Calculated properties

We ran r²SCAN on B2Mn (P6/mmm, No. 191) (remark: not the ground state) and found that its density of electronic states g(E) within roughly 0.4 eV on either side of the Fermi level is 0.404 states/eV per atom, its spin polarisation near the Fermi level is 46.88 % and its maximum site-projected spin moment is 2.943 μB. In experiments on B2Mn (P6/mmm), the ordered moment is 2.6 μB (powder, for Mn, neutron diffraction).
We ran GGA-PBEsol on ordered Mo0.5W0.5Cr5 (Pmmm, No. 47) (periodic 1/1 multilayer) and found that its density of electronic states g(E) within roughly 0.4 eV on either side of the Fermi level is 0.779 states/eV per atom.
We ran LDA on ZrPtNiCd (F-43m) and found that its density of electronic states g(E) within roughly 0.4 eV on either side of the Fermi level is 0.671 states/eV per atom.
We ran LDA on AuCuTi (P6/mmm, No. 191) (periodic 1/1 multilayer) and found that its density of electronic states g(E) within roughly 0.4 eV on either side of the Fermi level is 0.744 states/eV per atom.
We ran MS-B86bl on MgZnPd6Cu4 (P-3m1) (1 + 1 superlattice) and found that its density of electronic states g(E) within roughly 0.4 eV on either side of the Fermi level is 0.285 states/eV per atom.
We ran GGA-PBEsol on Ag2RhRuW4 (Pmma, No. 51) (periodic 2/2 multilayer) and found that its density of electronic states g(E) within roughly 0.4 eV on either side of the Fermi level is 0.739 states/eV per atom.
When LaAlY2Ag4 (P4/nmm) (2 + 2 superlattice) is calculated with GGA-PBEsol, the density of electronic states g(E) within roughly 0.4 eV on either side of the Fermi level is 0.716 states/eV per atom.
When Cu2Ni2RhTi (P-4m2, No. 115) (periodic 2/2 multilayer) is calculated with GGA-PBEsol (remark: doubtful: the average over energy may be far from the value at the Fermi level itself, and can even change the other way), the density of electronic states g(E) within roughly 0.4 eV on either side of the Fermi level is 0.899 states/eV per atom.
We ran r²SCAN on SSc4SeTe2 (R3m, No. 160) (periodic 2/2 multilayer) and found that its density of electronic states g(E) within roughly 0.4 eV on either side of the Fermi level is 0.408 states/eV per atom.
When Hf2OsIn3 (P63/mmc) is calculated with LDA, the density of electronic states g(E) within roughly 0.4 eV on either side of the Fermi level is 0.679 states/eV per atom.
When InScTe2 (R3m, No. 160) is calculated with r²SCAN, the density of electronic states g(E) within roughly 0.4 eV on either side of the Fermi level is 0.215 states/eV per atom.
We ran WC on LaAg2AlIn (I4mm) (1 + 1 superlattice) and found that its density of electronic states g(E) within roughly 0.4 eV on either side of the Fermi level is 0.634 states/eV per atom.
We ran r²SCAN on HfPd (P4/nmm, No. 129) (remark: doubtful: the average over energy may be far from the value at the Fermi level itself, and can even change the other way) and found that its density of electronic states g(E) within roughly 0.4 eV on either side of the Fermi level is 0.844 states/eV per atom.
We ran LDA on CoGe (Pnma, No. 62) and found that its density of electronic states g(E) within roughly 0.4 eV on either side of the Fermi level is 0.841 states/eV per atom.
We ran optB86b-vdW on Pt5Sn (Cmmm, No. 65) and found that its density of electronic states g(E) within roughly 0.4 eV on either side of the Fermi level is 0.808 states/eV per atom.
When α-Y is calculated with r²SCAN, the density of electronic states g(E) within roughly 0.4 eV on either side of the Fermi level is 1.643 states/eV per atom.
We ran HSE on GeIr2NbSiTi (P3m1, No. 156) (periodic 1/1 multilayer) (remark: doubtful: the cells may differ in a second way, such as a distortion that only some of them made, so their differences needn't come from the stated change) and found that its density of electronic states g(E) within roughly 0.4 eV on either side of the Fermi level is 0.320 states/eV per atom.
When Au2MgTa (P4/mmm, No. 123) is calculated with GGA-PBEsol, the density of electronic states g(E) within roughly 0.4 eV on either side of the Fermi level is 0.539 states/eV per atom, the G_Hill is 52.64 GPa, the Young's modulus E in the Hill approximation is 140.2 GPa, the c11 is 191.1 GPa, the c12 is 104.4 GPa and the c13 is 123.8 GPa.
We ran r²SCAN+rVV10 on TaSbRh6 (P4/mmm) (1 + 1 superlattice) and found that its density of electronic states g(E) within roughly 0.4 eV on either side of the Fermi level is 0.615 states/eV per atom.
We ran LDA (VWN) on MnCo3Ga2 (Cmmm) and found that its density of electronic states g(E) within roughly 0.4 eV on either side of the Fermi level is 0.703 states/eV per atom, its spin polarisation near the Fermi level is 36.91 % and its maximum site-projected spin moment is 2.739 μB.
We ran r²SCAN on Mo4IrRhCo2 (P4/nmm) (2 + 2 superlattice) and found that its density of electronic states g(E) within roughly 0.4 eV on either side of the Fermi level is 0.644 states/eV per atom.
We ran r²SCAN on Eu2Zn4Si3Ge (Amm2) and found that its density of electronic states g(E) within roughly 0.4 eV on either side of the Fermi level is 0.462 states/eV per atom, its spin polarisation near the Fermi level is 61.15 % and its maximum site-projected spin moment is 6.879 μB.
When AgCuHfSn4Zr (Pmm2, No. 25) (periodic 1/1 multilayer) is calculated with r²SCAN, the density of electronic states g(E) within roughly 0.4 eV on either side of the Fermi level is 0.411 states/eV per atom.
When CoGe4La2PdSi2 (P4mm, No. 99) (periodic 1/1 multilayer) is calculated with MS-PBEl, the density of electronic states g(E) within roughly 0.4 eV on either side of the Fermi level is 0.338 states/eV per atom.
We ran LDA on Ge4MoV (Cmmm, No. 65) (periodic 1/1 multilayer) and found that its density of electronic states g(E) within roughly 0.4 eV on either side of the Fermi level is 0.380 states/eV per atom.
We ran r²SCAN on AgAu6In (P-6m2, No. 187) (remark: doubtful: the k-mesh, or the interpolation on it, may be too coarse) and found that its density of electronic states g(E) within roughly 0.4 eV on either side of the Fermi level is 0.255 states/eV per atom.
We ran WC on D019 Ir3W and found that its density of electronic states g(E) within roughly 0.4 eV on either side of the Fermi level is 0.568 states/eV per atom.
We ran r²SCAN on As2Mo (C2/m, No. 12) and found that its density of electronic states g(E) within roughly 0.4 eV on either side of the Fermi level is 0.362 states/eV per atom.
When Ca2GeLuN (P4/mmm, No. 123) is calculated with GGA-PBEsol, the density of electronic states g(E) within roughly 0.4 eV on either side of the Fermi level is 0.085 states/eV per atom, the G_Hill is 65.60 GPa, the Young's modulus E in the Hill approximation is 153.6 GPa, the c11 is 167.7 GPa, the c12 is 14.43 GPa and the c13 is 35.94 GPa.
We ran LDA on CoMo2Rh (I4/mmm, No. 139) and found that its density of electronic states g(E) within roughly 0.4 eV on either side of the Fermi level is 0.744 states/eV per atom.
When As2Ir2LaY (Imm2, No. 44) (periodic 1/1 multilayer) is calculated with vdW-DF-cx, the density of electronic states g(E) within roughly 0.4 eV on either side of the Fermi level is 0.571 states/eV per atom.
We ran TASK on HfRuSc (Pmmm, No. 47) (periodic 1/1 multilayer) and found that its density of electronic states g(E) within roughly 0.4 eV on either side of the Fermi level is 0.690 states/eV per atom.